DFT results

Crystal	Space group	System	Theory	Remark	Result	measured
Zr₃GeO₈	I-42m, tetragonal	copper dopant on a zirconium site (Cu_Zr) (4-fold site), 1 in 12	hybrid DFT (HSE06)	-	theoretical widest gap in the density of states around EF 3.013 eV; theoretical E_gap (HOMO-LUMO) 2.434 eV; total spin moment per cell 1 μB; highest spin magnetic moment among all atomic sites 0.818 μB	-
stannite Cu₂HgGeS₄	-	silicon dopant on a copper site (Si_Cu), 1 in 8	hybrid DFT (HSE06)	-	theoretical widest gap in the density of states around EF 0.525 eV; theoretical E_gap (HOMO-LUMO) 0.000 eV	undoped Cu2HgGeS4 (high-temperature orthorhombic, Pmn21): band gap = 1.6 eV
RbTlC₂O₆	R-3, rhombohedral	neutral interstitial hydrogen atom (Hᵢ), 30-atom cell	DD-PBE0	doubtful	theoretical widest gap in the density of states around EF 2.403 eV	-
CdZn₃S₂Se₂	Pm, monoclinic	neutral sulfur-on-cadmium antisite defect (S_Cd), 32-atom cell	HISS	-	theoretical widest gap in the density of states around EF 2.672 eV; theoretical E_gap (HOMO-LUMO) 2.672 eV	-
BaH₅O₃Br	P4/nmm, tetragonal	tellurium dopant on a bromine site (Te_Br), 1 in 4	PBEsol+D3(BJ)	-	theoretical widest gap in the density of states around EF 3.488 eV; theoretical E_gap (HOMO-LUMO) 0.000 eV	-
aluminum vanadium oxide (AlVO₄)	P2/c, monoclinic	germanium dopant on an aluminum site (Ge_Al), 1 in 4	PBEsol+U	-	theoretical widest gap in the density of states around EF 1.546 eV; theoretical E_gap (HOMO-LUMO) 1.546 eV	-
Si₂N₂O	Cmc2₁, orthorhombic	platinum dopant on a silicon site (Pt_Si), 1 in 16	HISS	doubtful	theoretical widest gap in the density of states around EF 2.715 eV	-
copper gallium bromide (CuGaBr₄)	I-4, tetragonal	tin dopant on a gallium site (Sn_Ga), 12.5% Sn	hybrid DFT (HSE06)	-	theoretical widest gap in the density of states around EF 1.583 eV; theoretical E_gap (HOMO-LUMO) 0.931 eV; total spin moment per cell 1 μB; highest spin magnetic moment among all atomic sites 0.201 μB	-
Li4Ca3Si2N6	C2/m	-	AM05	-	theoretical widest gap in the density of states around EF 2.204 eV; theoretical E_gap (HOMO-LUMO) 2.204 eV	-
Si₃CGe₂	C222₁, orthorhombic	-	hybrid DFT (HSE06)	-	theoretical widest gap in the density of states around EF 0.847 eV; theoretical E_gap (HOMO-LUMO) 0.847 eV	-
rubidium silver selenide (RbAg₃Se₂)	P-3m1, trigonal	sulfur dopant on a selenium site (S_Se), 1 in 12	DFT-PBEsol	-	theoretical widest gap in the density of states around EF 1.524 eV; theoretical E_gap (HOMO-LUMO) 1.524 eV	-
Sb2Se2Te	R-3m	-	B3PW91	-	theoretical widest gap in the density of states around EF 1.096 eV; theoretical E_gap (HOMO-LUMO) 1.096 eV	-
In3Al4N7	Imm2	C substituting for N (next to 3 Al and 1 In), 1 in 14	hybrid DFT (HSE06)	doubtful: the run may have ended in a false, metastable or unconverged electronic or spin state	theoretical widest gap in the density of states around EF 1.027 eV; theoretical E_gap (HOMO-LUMO) 0.000 eV; highest spin magnetic moment among all atomic sites 0.292 μB	-
magnesium indium tin oxide (Mg₃In₂SnO₈)	Cm, monoclinic	neutral oxygen vacancy (V_O) (site 5 of 8), 28-atom cell	r²SCAN+D3(BJ)-ATM	-	theoretical widest gap in the density of states around EF 0.841 eV; theoretical E_gap (HOMO-LUMO) 0.841 eV	-
magnesium titanium tantalum oxide (MgTiTa₂O₈)	C2, monoclinic	neutral titanium-on-tantalum antisite defect (Ti_Ta) (8-fold site), 24-atom cell	r²SCAN+D3(BJ)	-	theoretical widest gap in the density of states around EF 2.776 eV; theoretical E_gap (HOMO-LUMO) 0.000 eV	-
Cu₂CdSnSe₃Te	P1, triclinic	bismuth dopant on a tin site (Bi_Sn), 1 in 5	hybrid DFT (HSE06)	-	theoretical widest gap in the density of states around EF 0.929 eV; theoretical E_gap (HOMO-LUMO) 0.000 eV	-
ScGaN2	R-3m	neutral Ga vacancy, 28-atom cell	hybrid DFT (HSE06)	-	theoretical widest gap in the density of states around EF 2.144 eV; theoretical E_gap (HOMO-LUMO) 0.000 eV; total spin moment per cell 3 μB; highest spin magnetic moment among all atomic sites 0.308 μB	-
cesium sodium lead bromide (CsNaPb₂Br₆)	R3, rhombohedral	-	DD-PBE0	-	theoretical widest gap in the density of states around EF 3.911 eV; theoretical E_gap (HOMO-LUMO) 3.911 eV	-
Cs₂MgFeC₆N₆	Fm-3m, cubic	gallium dopant on a carbon site (Ga_C), 1 in 12	GW (G₀W₀@r²SCAN)	-	theoretical widest gap in the density of states around EF 2.874 eV; theoretical E_gap (HOMO-LUMO) 1.878 eV	-
Ga₃Al₄P₆As	R3m, rhombohedral	-	HSEsol	-	theoretical widest gap in the density of states around EF 1.724 eV; theoretical E_gap (HOMO-LUMO) 1.724 eV	-
CdSnPAs	P1	-	CAM-B3LYP	-	theoretical widest gap in the density of states around EF 2.932 eV; theoretical E_gap (HOMO-LUMO) 2.932 eV	-
ordered Cd₀.₅Hg₀.₅Te	P3₁21, trigonal	lithium dopant on a mercury site (Li_Hg), 1 in 9	hybrid DFT (HSE06)	-	theoretical widest gap in the density of states around EF 1.239 eV; theoretical E_gap (HOMO-LUMO) 0.000 eV	-
Cd₆SSe₂Te₃	Pmm2, orthorhombic	neutral tellurium-on-selenium antisite defect (Te_Se), 24-atom cell	hybrid DFT (HSE06)	-	theoretical widest gap in the density of states around EF 1.329 eV; theoretical E_gap (HOMO-LUMO) 1.329 eV	-
chalcopyrite AgGaTe₂	-	-	mBEEF	-	theoretical widest gap in the density of states around EF 0.567 eV; theoretical E_gap (HOMO-LUMO) 0.567 eV	band gap = 1.32 eV (chalcopyrite, direct)
cubic BaZrO₃	-	-	GW (G₀W₀@HSE06)	-	theoretical widest gap in the density of states around EF 4.913 eV; theoretical E_gap (HOMO-LUMO) 4.913 eV	band gap = 5.0 eV (perovskite, powder, optical spectroscopy)
Rb₂CdCl₂Br₂	I4/mmm, tetragonal	-	DFT-PBEsol	-	theoretical widest gap in the density of states around EF 2.846 eV; theoretical E_gap (HOMO-LUMO) 2.846 eV	-
Sn₂Ge₂Si₃	P1, triclinic	arsenic dopant on a silicon site (As_Si) (site 5 of 6), 1 in 12	hybrid DFT (HSE06)	-	theoretical widest gap in the density of states around EF 0.452 eV; theoretical E_gap (HOMO-LUMO) 0.000 eV	-
hafnium sulfide (HfS₃)	P2₁/m, monoclinic	gold dopant on a sulfur site (Au_S) (site 1 of 3), 1 in 24	r²SCAN+D3(BJ)	doubtful	theoretical widest gap in the density of states around EF 0.290 eV	undoped HfS3 (ZrSe3 type, P21/m): optical gap = 2.8 eV (optical absorption)
CdSnZn2O4	Pm	In substituting for Cd, 1 in 4	HSE06+D3(BJ)	doubtful	theoretical widest gap in the density of states around EF 0.815 eV; total spin moment per cell 0.000 μB; highest spin magnetic moment among all atomic sites 0.000 μB	-
tetragonal scheelite BiVO4	I41/a	-	GW (G₀W₀@r²SCAN)	-	theoretical widest gap in the density of states around EF 3.467 eV; theoretical E_gap (HOMO-LUMO) 3.467 eV	-
rubidium potassium gold antimonide (RbKAuSb)	P2₁/m, monoclinic	calcium dopant on a rubidium site (Ca_Rb), 1 in 8	hybrid DFT (HSE06)	-	theoretical widest gap in the density of states around EF 0.568 eV; total spin moment per cell 1 μB; highest spin magnetic moment among all atomic sites 0.038 μB	-
magnesium cadmium zinc oxide (Mg₃CdZn₃O₇)	Cm, monoclinic	neutral zinc vacancy (V_Zn) (site 3 of 3), 28-atom cell	hybrid DFT (HSE06)	-	theoretical widest gap in the density of states around EF 1.129 eV; theoretical E_gap (HOMO-LUMO) 0.759 eV; total spin moment per cell 2 μB; highest spin magnetic moment among all atomic sites 0.729 μB	-